RbLaS2 (R-3m): calculated and measured properties

Volume
- calculated, CHGNet 0.3.0 (machine-learned potential): 31.06 Å³/atom
- calculated, r2SCAN: 30.89 Å³/atom
- calculated, PBE+D3(BJ): 30.13 Å³/atom
- calculated, HSE06: 30.75 Å³/atom
- calculated, HSEsol: 29.85 Å³/atom
- calculated, PBEsol+D3: 29.63 Å³/atom
- calculated, LAK: 31.37 Å³/atom
- calculated, sX-LDA: 29.44 Å³/atom
- calculated, WC: 29.74 Å³/atom
- calculated, MACE-MPA-0+D3(BJ) (machine-learned potential): 30.06 Å³/atom
- calculated, PET-OMAD-S (machine-learned potential): 29.73 Å³/atom
- calculated, PBEsol: 29.73 Å³/atom
- calculated, PBE: 31.14 Å³/atom
- calculated, LDA: 28.75 Å³/atom
- measured: 30.54 Å³/atom (293 K, diffraction)

Lattice constant a
- calculated, PBEsol: 4.266 Å
- calculated, HSE06: 4.303 Å
- calculated, r2SCAN: 4.317 Å
- calculated, PBE: 4.325 Å
- measured: 4.292 Å (Guinier powder diffraction)
- measured: 4.296 Å (X-ray diffraction)

Lattice constant c
- calculated, PBE: 23.05 Å
- calculated, HSE06: 22.98 Å
- calculated, r2SCAN: 22.97 Å
- calculated, PBEsol: 22.63 Å
- measured: 22.89 Å (Guinier powder diffraction)
- measured: 22.93 Å (X-ray diffraction)